{"compound": "Al2PbBr6", "space_group": "R3", "system": "in the Ga2PbBr6 lattice", "method": "rVV10", "remark": "without LO-TO splitting", "highest phonon wavenumber at q = 0 (without LO–TO splitting) [cm-1]": 461}
{"compound": "BaCaZn2In2", "space_group": "P-3m1", "method": "r2SCAN meta-GGA", "remark": "without LO-TO splitting", "highest phonon wavenumber at q = 0 (without LO–TO splitting) [cm-1]": 195}
{"compound": "SnGe4", "space_group": "Imma", "system": "biaxially strained by +2.4% in the (100) plane", "method": "DFT (PBEsol)", "remark": "without LO-TO splitting", "highest phonon wavenumber at q = 0 (without LO–TO splitting) [cm-1]": 261}
{"compound": "Ti3C2", "space_group": "P-3m1", "method": "HSE06 hybrid DFT", "remark": "without LO-TO splitting", "highest phonon wavenumber at q = 0 (without LO–TO splitting) [cm-1]": 648}
{"compound": "Ba2Cd2Au4ZnCu", "space_group": "C222", "system": "in the Ba2Cd2Au4ZnAg lattice", "method": "r2SCAN meta-GGA", "remark": "without LO-TO splitting", "highest phonon wavenumber at q = 0 (without LO–TO splitting) [cm-1]": 131}
{"compound": "CdHg4S3Te2", "space_group": "R3m", "method": "r2SCAN meta-GGA", "remark": "without LO-TO splitting", "highest phonon wavenumber at q = 0 (without LO–TO splitting) [cm-1]": 270}
{"compound": "V2Pd2C", "space_group": "R-3m", "method": "PET-OMat-S (machine-learned potential)", "remark": "without LO-TO splitting", "highest phonon wavenumber at q = 0 (without LO–TO splitting) [cm-1]": 710}
{"compound": "boron nitride (BN)", "space_group": "P-6m2", "system": "pressure: 1.5 GPa", "method": "rev-vdW-DF2", "remark": "without LO-TO splitting", "highest phonon wavenumber at q = 0 (without LO–TO splitting) [cm-1]": 1359, "experimental value": "BN (hexagonal, P63/mmc) at ambient pressure: highest zone-centre phonon 1370 cm⁻¹ (Lorentz oscillator parameters from literature infrared data)"}
{"compound": "Y4As3Sb", "space_group": "Cmmm", "method": "HSE06 hybrid DFT", "remark": "without LO-TO splitting", "highest phonon wavenumber at q = 0 (without LO–TO splitting) [cm-1]": 213}
{"compound": "MgTi2Zn", "space_group": "P4mm", "method": "DFT (PBEsol)", "remark": "without LO-TO splitting", "highest phonon wavenumber at q = 0 (without LO–TO splitting) [cm-1]": 270}
{"compound": "La4Sc", "space_group": "R-3m", "method": "r2SCAN meta-GGA", "remark": "without LO-TO splitting", "highest phonon wavenumber at q = 0 (without LO–TO splitting) [cm-1]": 148}
{"compound": "YNi2GeP", "space_group": "I4mm", "method": "DFT-LDA", "remark": "without LO-TO splitting", "highest phonon wavenumber at q = 0 (without LO–TO splitting) [cm-1]": 356}
{"compound": "CuAl4Si", "space_group": "R-3m", "method": "PET-OMAD-S (machine-learned potential)", "remark": "without LO-TO splitting", "highest phonon wavenumber at q = 0 (without LO–TO splitting) [cm-1]": 335}
{"compound": "K2Li2PtO4", "space_group": "C2/m", "system": "uniaxial strain ∥ [001]: +1%, transverse dimensions constant", "method": "DFT (PBEsol)", "remark": "without LO-TO splitting", "highest phonon wavenumber at q = 0 (without LO–TO splitting) [cm-1]": 698}
{"compound": "NbSi3C3Sn", "space_group": "Pm", "method": "r2SCAN meta-GGA", "remark": "without LO-TO splitting", "highest phonon wavenumber at q = 0 (without LO–TO splitting) [cm-1]": 835}
{"compound": "Mn5Fe", "space_group": "P-62m", "method": "DFT (PBEsol)", "remark": "without LO-TO splitting", "highest phonon wavenumber at q = 0 (without LO–TO splitting) [cm-1]": 299}
{"compound": "Y2O2BrI", "space_group": "P4mm", "method": "MACE-MPA-0+D3(BJ) (machine-learned potential)", "remark": "doubtful: it relaxed to a cell whose proportions differ from the given one's by over 8%; without LO-TO splitting", "highest phonon wavenumber at q = 0 (without LO–TO splitting) [cm-1]": 506}
{"compound": "BaLuO6I", "space_group": "P312", "system": "biaxially strained by +1% in the (0001) plane", "method": "DFT (PBEsol)", "remark": "without LO-TO splitting", "highest phonon wavenumber at q = 0 (without LO–TO splitting) [cm-1]": 662}
{"compound": "Pt2SSe", "space_group": "P-4m2", "system": "-3% strain applied along the [110] axis", "method": "PET-OMAD-S (machine-learned potential)", "remark": "without LO-TO splitting", "highest phonon wavenumber at q = 0 (without LO–TO splitting) [cm-1]": 419}
{"compound": "Li4CuNCl2", "space_group": "Immm", "method": "PET-OMat-S (machine-learned potential)", "remark": "without LO-TO splitting", "highest phonon wavenumber at q = 0 (without LO–TO splitting) [cm-1]": 782}
{"compound": "lithium hexafluoroplumbate (Li2PbF6)", "space_group": "P-31m", "method": "vdW-DF2", "remark": "without LO-TO splitting", "highest phonon wavenumber at q = 0 (without LO–TO splitting) [cm-1]": 453}
{"compound": "SrAsH", "space_group": "P2_1/m", "method": "DFT (PBEsol)", "remark": "without LO-TO splitting", "highest phonon wavenumber at q = 0 (without LO–TO splitting) [cm-1]": 1866}
{"compound": "BaLaNO", "space_group": "R3m", "system": "biaxially strained by +1.5% in the (10-10) plane", "method": "HSE06 hybrid DFT", "remark": "without LO-TO splitting", "highest phonon wavenumber at q = 0 (without LO–TO splitting) [cm-1]": 457}
{"compound": "MoCo", "space_group": "Pmma", "method": "r2SCAN meta-GGA", "remark": "without LO-TO splitting", "highest phonon wavenumber at q = 0 (without LO–TO splitting) [cm-1]": 257}